- hexagonal TaNiP (space group No. 194): DFT-LDA theoretical band gap 0.00 eV
- tetragonal LiYS<sub>2</sub> (space group No. 141): HSE06 hybrid DFT theoretical band gap 2.95 eV
- monoclinic Cd<sub>3</sub>ZnS<sub>3</sub>Te (space group No. 6), (010)-plane biaxial strain: +1%: GLLB-SC theoretical band gap 1.46 eV
- monoclinic NiBi<sub>2</sub> (space group No. 12), at 1.5 gigapascals: HSE06 hybrid DFT theoretical band gap 0.00 eV
- InAlP2 (space group P-4m2): HSE06 hybrid DFT theoretical band gap 2.29 eV; vs experimental value: In0.5Al0.5P (zincblende random alloy, F-43m): smallest direct gap 2.6 eV (film, low-temperature optical absorption)
- rhombohedral In<sub>3</sub>GaAlN<sub>5</sub> (space group No. 160), (10-10)-plane biaxial strain: -1.5%: DFT-LDA theoretical band gap 0.42 eV
- orthorhombic Sc<sub>2</sub>Ga<sub>3</sub>N<sub>5</sub> (space group No. 44): r²SCAN0 theoretical band gap 4.63 eV
- Li2SnN2 (space group P-3m1): DD-RSH-CAM theoretical band gap 3.44 eV
- tetragonal In<sub>2</sub>GaP<sub>3</sub> (space group No. 119): PBEsol0 theoretical band gap 2.15 eV
- rhombohedral CdSiS<sub>3</sub> (space group No. 148): evGW0@r²SCAN theoretical band gap 2.52 eV
- monoclinic strontium tellurate (SrTeO<sub>4</sub>) (space group No. 13): DD-r²SCANH theoretical band gap 5.03 eV
- orthorhombic AgBC<sub>4</sub>P<sub>2</sub>N<sub>2</sub> (space group No. 35): HSE06 hybrid DFT theoretical band gap 4.36 eV
- rhombohedral LuAlCO (space group No. 166): SOGGA11 theoretical band gap 0.77 eV
- monoclinic Ga<sub>2</sub>AlAsSeS<sub>2</sub> (space group No. 8): TASK theoretical band gap 1.29 eV
- AgGeSb (space group P63mc), on the lattice of NaGeSb: r²SCAN-L theoretical band gap 0.00 eV
- orthorhombic silyl bromide (SiH<sub>3</sub>Br) (space group No. 36), at 3 gigapascals: PBE0 theoretical band gap 6.29 eV
- orthorhombic PtNi<sub>5</sub> (space group No. 65): HSEsol theoretical band gap 0.00 eV
- tetragonal Sr<sub>2</sub>AuSb (space group No. 139): HSE06 hybrid DFT theoretical band gap 0.87 eV
- tetragonal YHfCu<sub>2</sub> (space group No. 123): MS-B86bl theoretical band gap 0.00 eV
- La6InAgZn4 (space group I4/mmm), +2.4% uniaxial strain along [001]: HSE12 theoretical band gap 0.00 eV
- m-hafnium dioxide: HSE06 hybrid DFT theoretical band gap 5.70 eV; vs experimental value: band gap 6.0 eV (monoclinic, approximate)
- tetragonal cadmium aluminum selenide (CdAl<sub>2</sub>Se<sub>4</sub>) (space group No. 121): AM05 theoretical band gap 1.74 eV; vs experimental value: CdAl2Se4 (I-4): band gap 3.08 eV (13 K, optical energy gap)
- orthorhombic TaMoPt<sub>4</sub> (space group No. 47): DFT-LDA theoretical band gap 0.00 eV
- hexagonal YRuSi (space group No. 187): r2SCAN meta-GGA theoretical band gap 0.00 eV
- hexagonal Hf<sub>2</sub>AlO (space group No. 194), lattice fixed to that of Ti<sub>2</sub>AlO: mBEEF theoretical band gap 0.00 eV
- trigonal ZrTi<sub>2</sub>S<sub>3</sub>Se<sub>3</sub> (space group No. 156): HSE06+D3(BJ) theoretical band gap 0.00 eV
- tetragonal TaZnAl<sub>2</sub> (space group No. 119): optB86b-vdW theoretical band gap 0.00 eV
- tetragonal Mg<sub>3</sub>ZnZr<sub>4</sub>Rh<sub>4</sub> (space group No. 107): HSE06 hybrid DFT theoretical band gap 0.00 eV
- orthorhombic Al<sub>3</sub>P<sub>2</sub>As (space group No. 44), (100)-plane biaxial strain: +1.5%: B1WC theoretical band gap 2.08 eV
- tetragonal Ta<sub>2</sub>Pd (space group No. 140): HSE12 theoretical band gap 0.00 eV
- Rb2Ba2AsSb (space group P4mm): HSE06 hybrid DFT theoretical band gap 1.27 eV
- orthorhombic TiGeO<sub>4</sub> (space group No. 31): r2SCAN meta-GGA theoretical band gap 2.10 eV